We ran vdW-DF-cx on trigonal HfZr2CN2 [P3m1, No. 156] and found that its cell volume per atom is 12 Å3/atom.

When monoclinic Ge3SiO8 [C2/m, No. 12] is calculated with DFT (LDA) (remark: doubtful: it includes the strain energy of another functional's geometry), the formation energy is -2.3 eV/atom.

We ran DFT-PBE on orthorhombic NbTaFe2O8 [Imm2, No. 44] (remark: not the ground state) and found that its net spin moment is 0.8 Bohr magnetons per atom.

When a sheet of MoSe2 is calculated with HSE06@PBE, the computed minimum direct energy gap is 1.914 eV.

Experiment gives unstrained CoRhAs (Pnma) a volume of 12.99 Å³/atom (diffraction). We ran MACE-MPA-0 (machine-learned potential) on orthorhombic CoRhAs [Pnma, No. 62] (+3.6% uniaxial strain along [010]) and found that its cell volume per atom is 13 Å3/atom.

When trigonal GeSi3C4 [P3m1, No. 156] (+1.5% uniaxial strain along [0001]) is calculated with GFN1-xTB (tight binding), the reciprocal of the direction-averaged inverse hole effective mass is 0.917 m_0, the elastic strain energy is 3.194 meV per atom and the axial stress under uniaxial loading (tensile positive) is 5.857 GPa.

Experimentally, TaBiO4 (P-1) has a band gap of 3.06 eV (powder, UV-vis diffuse reflectance). We ran PBE0@PBE on monoclinic TaBiO4 [C2/c, No. 15] and found that its computed minimum direct energy gap is 5.188 eV.

We ran PW91 on Ge3Si [P63mc] (+4.5% shear strain between [0001] and [1-100]) (remark: doubtful: the gap is so narrow that the bands may be crossed or inverted) and found that its computed minimum direct energy gap is 0.152 eV.

When trigonal AlIn2N2Sb [P3m1, No. 156] is calculated with PET-MAD-S 1.6 (machine-learned potential), the lowest optical phonon frequency at Γ (imaginary shown as negative) is 32.69 cm-1.

We ran DFT-PBE on monoclinic BiLiCl4 [C2/m, No. 12] and found that its computed minimum direct energy gap is 3.046 eV.

We ran DFT-PBEsol on orthorhombic TiHfGe2 [Cmmm, No. 65] (+2.25% biaxial strain in the (100) plane) and found that its DOS within ~0.2 eV of EF is 0.503 states/eV per atom, its elastic strain energy is 8.577 meV per atom and its average in-plane stress (tensile positive) is 3.582 GPa.

When tetragonal VSi5C6 [P-4m2, No. 115] (at 2.5 GPa) is calculated with DFT-PBEsol, the a is 3.079 angstrom, the cell parameter along the c axis is 13.14 angstrom, the D_calc is 3.511 g/cc, the mean nearest-neighbor separation is 1.882 angstrom, the shortest V–neighbor distance in the first coordination shell is 1.925 angstrom and the maximum first-shell bond length around vanadium is 1.925 angstrom.

We ran HSE06@PBE on tetragonal HgMg2SeTe2 [I-4m2, No. 119] and found that its computed minimum direct energy gap is 1.590 eV.

Measurements on CdS (F-43m) find a band gap of 2.42 eV (sphalerite, 298 K). When zinc-blende CdS [F-43m, No. 216] is calculated with DFT (LDA), the computed band-gap energy is 1.0 eV.

When Sb2AlP3 [Cm] is calculated with DFT-PBEsol, the formation energy is 0.0 eV/atom.

When ZnSiCS [P3m1] is calculated with DFT-PBEsol (remark: without LO-TO splitting), the ω_max(Γ) is 685 cm-1.

We ran DFT (LDA) on tetragonal Ni3PdCo3Fe [P-4m2, No. 115] (remark: doubtful: it includes the strain energy of another functional's geometry) and found that its formation energy is 0.0 eV/atom.

When orthorhombic NbTi2HfSi8 [Amm2, No. 38] is calculated with DFT-PBEsol, the a is 7.178 angstrom, the unit-cell edge length b is 3.548 angstrom, the cell parameter along the c axis is 13.74 angstrom, the D_calc is 5.616 g/cc and the mean nearest-neighbor separation is 2.509 angstrom.

Experimentally, Ta (Im-3m) has a bulk modulus of 190 GPa (adiabatic). We ran DFT-r2SCAN on cubic Ta [Im-3m, No. 229] and found that its bulk modulus K is 205 GPa.

When tetragonal Al5Mo3 [P4/mmm, No. 123] is calculated with MACE-MPA-0 (machine-learned potential), the lowest optical phonon frequency at Γ (imaginary shown as negative) is 65.46 cm-1.

When MnTe (P63/mmc) is measured, the bulk modulus is 54 GPa. When orthorhombic MnTe [Cmc21, No. 36] is calculated with DFT-PBEsol, the bulk modulus K is 41 GPa.

We ran DFT-r2SCAN on monoclinic Ru2NbZrSi2 [Pm, No. 6] (-1% biaxial strain in the (010) plane) and found that its maximum first-shell bond length around silicon is 2.775 angstrom and its lattice strain Δd/d0 of the (010) planes is 1.372 %.

When cubic AlFeLa2O6 [Fm-3m, No. 225] is calculated with DFT-PBE, the net spin moment is 0.5 Bohr magnetons per atom.

When PbCdSe2 [Pmn21] is calculated with rev-vdW-DF2, the cell volume per atom is 27 Å3/atom.